First-principles data

crystal	space group	observed	functional	average volume per atom [A^3/atom]
SrBi₂O₆	P3̄1m	volume 15.77 Å³/atom (diffraction)	r2SCAN meta-GGA	16.0
NdIrGe₃	I4mm	-	r2SCAN meta-GGA	19.6
BaFeO₄	I4₁/amd	BaFeO4 (Pnma): volume 15.08 Å³/atom (diffraction)	r²SCAN+U	17.5
YAgTe₂	P2₁2₁2₁	-	r2SCAN meta-GGA	30.1
Pb₂SiO₅	C2/c	-	r²SCAN+rVV10	13.8
ZnO	R3m	ZnO (P63mc): volume 11.90 Å³/atom (298 K, diffraction)	HSE06 hybrid DFT	11.9
Heusler Ni₂ZnGe	-	-	GGA-PBE	12.3
Na₂DyCl₅	P2₁/c	-	r²SCAN+rVV10	26.7
Ca(NH₂)₂	I4₁/amd	-	r2SCAN meta-GGA	9.8
ZrSi2PoO8	I-4m2	-	r2SCAN meta-GGA	11.7
PbGeO₃	R3̄	PbGeO3 (P2/c): volume 15.95 Å³/atom (diffraction)	r²SCAN+rVV10	15.0
TiMo₂B₆	R3̄m	-	r2SCAN meta-GGA	8.7
Pd₂TlIn₂	P3̄m1	-	GGA-PBE	21.6
MgO	Fm-3m	volume 9.34 Å³/atom (300 K, diffraction)	GGA-PBEsol	9.4
WIr₂	Cmcm	-	r2SCAN meta-GGA	14.6
SrAl₂GeO₆	P1̄	-	r2SCAN meta-GGA	11.5
Mo₂O₅Cl₂	P1̄	-	r²SCAN+U+rVV10	16.8
defect chalcopyrite ZnGa₂S₄	I4̄	-	r²SCAN+rVV10	20.6
WFeP	Pnma	-	r2SCAN meta-GGA	11.9
Ba3TiO5	P63mc	-	r2SCAN meta-GGA	19.8
Bi₂MgS₄	Cm	-	r²SCAN+rVV10	25.1
CuCrVO7	P1	-	r²SCAN+U	13.3
MgSnI₄	C2/m	-	HSE06+D3	35.8
Ca₃Mg₄Ge₄	Immm	-	r2SCAN meta-GGA	22.4